Simulation summary

Task: estimate the r2SCAN-L result for Mg2TaSe3 [#164].
Answer: volume 19.3 Å^3/atom

Q: What does PBEsol+D3(BJ) give for Ba2SbBr [#166]?
A: The volume is 37.6 Å^3/atom.

Q: What does GFN1-xTB (tight binding) give for Ge10SiC [Cm]?
A: The volume is 22.0 Å^3/atom.

Q: What does PBEsol give for Mg5SSeTe3 [R3m]?
A: The volume is 29.5 Å^3/atom.

Measurements on ZrPtSi (Pnma) find a volume of 16.17 Å³/atom (295 K, diffraction).
Q: What does PET-OMat-S+D3(BJ) (machine-learned potential) give for ZrPtSi [#62]?
A: The volume is 16.0 Å^3/atom.

Task: estimate the HSE06 result for BeAg2SiS4 [#5] (ordered, space group I-4).
Answer: volume 19.2 Å^3/atom

Task: estimate the r2SCAN result for Ba2Zn2In [#15].
Answer: volume 31.0 Å^3/atom

When unstrained CrSi (P213) is measured, the volume is 12.33 Å³/atom (diffraction).
Task: estimate the BEEF-vdW result for CrSi [P213] (-1.5% biaxial strain in the (111) plane).
Answer: volume 11.8 Å^3/atom